* β-cristobalite silica in #122, -3% biaxial strain parallel to (001): r2SCAN meta-GGA (remark: doubtful) cell length c 7.406 Å, strain perpendicular to the (001) plane 1.113 % [measured: unstrained SiO2 (β-cristobalite, I-42d): a = 5.07, c = 7.17 Å]
* hcp lutetium: DFT-LDA (remark: without LO-TO splitting) highest optical phonon frequency at Γ 129 cm⁻¹
* TiAl2Ru3 in P4/mmm: PET-OMAD-S (machine-learned potential) G_VRH 101.0 GPa, VRH Young's modulus 260.1 GPa, C11 336.4 GPa, C12 143.0 GPa, C13 136.3 GPa, C33 335.6 GPa
* Ge3Si in P-4m2, +3% biaxial strain in the (001) plane: r2SCAN meta-GGA lattice parameter a 4.087 Å, cell length c 5.482 Å, density 4.461 g/cm³, mean nearest-neighbor separation 2.451 Å, shortest Ge nearest-neighbour distance 2.442 Å, longest Ge–neighbour distance in the first coordination sphere 2.479 Å
* rocksalt titanium nitride, +3.6% uniaxial deformation along [001], cell otherwise fixed: DFT (PBEsol) density of electronic states g(E) within roughly 0.2 eV on either side of the Fermi level 0.423 states/eV per atom, average vF 7.016 10⁵ m/s, direction-averaged Drude plasma frequency 7.700 eV, ωp (basal plane) 7.805 eV, free-carrier plasma energy in the c direction 7.485 eV, direction-averaged resistivity scaling figure of merit (ρ0λ) 6.033 10⁻¹⁶ Ω m² [measured: unstrained TiN (Fm-3m): plasma energy 7 eV]
* O3-NaRhO2 in #166, +3% biaxial strain parallel to (11-20): PET-OMat-S (machine-learned potential) strain energy 13.34 meV per atom, avg. in-plane stress (+ = tension) 6.146 GPa
* hexagonal nickel carbide in #182, with the lattice vectors of Ni3N: DFT (PBE) density of electronic states g(E) within roughly 0.2 eV on either side of the Fermi level 0.669 states/eV per atom
* tetragonal LaCo2B2 in #139: r2SCAN+rVV10 (ρλ)_c 11.14 10⁻¹⁶ Ω m²
* w-aluminum nitride, +2% biaxial strain parallel to (0001): DFT (PBEsol) directionally averaged hole effective mass (harmonic mean) 0.632 mₑ, G_VRH 115.7 GPa, VRH Young's modulus 285.5 GPa, C11 345.4 GPa, C12 109.6 GPa [measured: unstrained AlN (P63mc): shear modulus 130 GPa, Young's modulus 350 GPa (typical value), C12 149 GPa; unstrained AlN (wurtzite, P63mc): C11 410 GPa (300 K)]
* SrGaSnH in P3m1: DFT-LDA mean atomic volume 21 Å³/atom [measured: volume 22.59 Å³/atom (diffraction)]
* β-tin, +3% biaxial strain parallel to (001): r2SCAN meta-GGA (remark: without LO-TO splitting) highest optical phonon frequency at Γ 104 cm⁻¹ [measured: unstrained Sn (beta-Sn, body-centred tetragonal, I41/amd): highest zone-centre phonon 125.1 cm⁻¹ (300 K, Raman scattering)]
* AgAl in I41/amd: EAM (force field) mean atomic volume 17 Å³/atom [measured: AgAl (R-3m): volume 17.18 Å³/atom (diffraction)]